First-principles data

HfTi3O8 in C222, at 8 GPa by DFT (r2SCAN) → calculated smallest direct gap 2.652 eV
alpha-lead(II) oxide in No. 129 by hybrid DFT (HSE06) → calculated smallest direct gap 3.227 eV [expt.: smallest direct gap = 2.84 eV (300 K, optical absorption)]
Te2MoO9 in Cmmm by r²SCAN+rVV10 → calculated smallest direct gap 1.720 eV
TaBa2YO6 in No. 123, pressure: 12 GPa by RPBE → calculated smallest direct gap 0.427 eV [expt.: TaBa2YO6 (Fm-3m) at ambient pressure: band gap = 4.6 eV (powder, diffuse reflectance)]